First-principles data

formula & space group & system & method & remark & result & experiment \\
\hline
tetragonal CoMn3Ni4 intermetallic & P4/mmm & +2.4% uniaxial strain along [110], other dimensions held & OFR2 & not the ground state & net spin moment 1.17 Bohr magnetons per atom & - \\
Sr2CuO2Cl & R-3m & - & PET-MAD-S 1.6+D3(BJ) (machine-learned potential) & - & volume per atom 21.1 Å^3/atom & Sr2CuO2Cl (P3121): volume = 21.34 Å³/atom (diffraction) \\
Cd2ZnSe3 & I-4m2 & at 1.5 GPa & r2SCAN0 & - & theoretical band gap Eg 2.68 eV & Cd2ZnSe3 (alloy, P63mc) at ambient pressure: band gap = 1.99 eV (295 K, photoluminescence) \\
scheelite-type strontium molybdate & I4_1/a & +3% biaxial strain in the (100) plane & PBEsol & without LO-TO splitting & maximum zone-center phonon frequency (no LO-TO splitting) 883 cm-1 & unstrained SrMoO4 (I41/a): highest zone-centre phonon = 887 cm⁻¹ (powder, Raman) \\